DFT results

MgIn3 (space group P4/mmm) | GGA-PBE | ΔEf -0.04 eV per atom
Ca5Al2As2S5 (space group P3m1, no. 156) | r²SCAN | ΔEf -1.89 eV per atom
As (space group C2/m) | r²SCAN | ΔEf 0.02 eV per atom [experiment: As (γ yellow): formation enthalpy = 3.53 kcal/mol (298 K)]
La2HfSe5 (space group Pnma, no. 62) | r2SCAN+rVV10 | ΔEf -2.08 eV per atom
TlCu2VO4 (space group P-421c, no. 114) | GGA-PBEsol | ΔEf -1.34 eV per atom
Si3N4 (space group Pbam) | r²SCAN | ΔEf -1.24 eV per atom [experiment: Si3N4 (P63): formation enthalpy = -828 kJ/mol (powder, 298.15 K, fluorine combustion calorimetry)]
α-PbO2-type germanium(IV) oxide (space group Pbcn, no. 60) | r²SCAN | ΔEf -1.78 eV per atom [experiment: GeO2 (phase not stated): formation enthalpy = -551 kJ/mol (298 K)]
GaCrSe2 (space group Fd-3m, no. 227) | GGA-PBE | ΔEf -0.38 eV per atom
ordered P2Se0.5S2.5 (space group C2221, no. 20) | r²SCAN | ΔEf -0.14 eV per atom
CsPbBiF6 (space group P-1, no. 2), NM calculation | r²SCAN | ΔEf -2.66 eV per atom
LaZrF7 (space group P21/m, no. 11) | r2SCAN+rVV10 | ΔEf -4.28 eV per atom
LiMoO2 (space group P-1) | HSE | ΔEf -1.97 eV per atom
RbFe2Se3 (space group Cmcm, no. 63) | r2SCAN+rVV10 | ΔEf -0.79 eV per atom
SrLaMgRuO6 (space group R3, no. 146) | r²SCAN | ΔEf -2.69 eV per atom
HfCo3Si2 (space group P6/mmm, no. 191) | GGA-PBE | ΔEf -0.66 eV per atom
orthorhombic chromium(III) vanadate | r²SCAN | ΔEf -2.50 eV per atom
Mn5P2Se2 (space group Pccm, no. 49) | r²SCAN | ΔEf -0.70 eV per atom
rubidium tribromoplumbate (RbPbBr3) (space group R-3, no. 148) | r²SCAN | ΔEf -1.44 eV per atom
Be2(BO3)Br (space group C2, no. 5) | r2SCAN+rVV10 | ΔEf -2.51 eV per atom
Na3FeO2 (space group C2/m) | r²SCAN | ΔEf -1.10 eV per atom
CrNiSi2 (space group P21, no. 4) | GGA-PBE | ΔEf -0.38 eV per atom
Rb2ThF6 (space group P-62m) | r²SCAN | ΔEf -3.89 eV per atom
CuNi4O5 (space group C2/m, no. 12) | r2SCAN+rVV10 | ΔEf -1.11 eV per atom
BiGaO3 (space group Pcca, no. 54) | r2SCAN+rVV10 | ΔEf -1.74 eV per atom